Calculated properties

monoclinic Mg3Al2N4 (#15), biaxially strained by -2.25% in the (010) plane, cell otherwise fixed; PBE+D3; calculated Eg 3.19 eV
hexagonal tantalum(IV) selenide (TaSe2) (#194); vdW-DF-C09; calculated Eg 0.00 eV [experimental value: band gap 0 eV (a metal, no gap)]
tetragonal ordered Zr0.75Hf0.25O2 (#123), at 6 gigapascals; rev-vdW-DF2; calculated Eg 3.54 eV
vacancy-ordered double perovskite rubidium hexabromostannate(IV) (#225), under biaxial strain of -0.5% in the (110) plane; HSE06@PBE; calculated Eg 2.29 eV